Computed values

MnS (manganese sulfide) (P6₃/mmc, no. 194), under 7.5 GPa; PET-OMat-S (machine-learned potential); atomic volume: 13.5 Å^3/atom; vs expt.: MnS (F-43m) at ambient pressure: volume = 21.95 Å³/atom (diffraction)
TiSiTaC3 (C2221); PET-OMAD-S (machine-learned potential); atomic volume: 12.4 Å^3/atom
AlGaAs₂ (P3m1, no. 156), (0001) biaxial strain, ε = -1.6%; GGA-PBE; atomic volume: 23.4 Å^3/atom
κ-AlCo₃C (Pm-3m, no. 221); SevenNet-0 (machine-learned potential); atomic volume: 10.3 Å^3/atom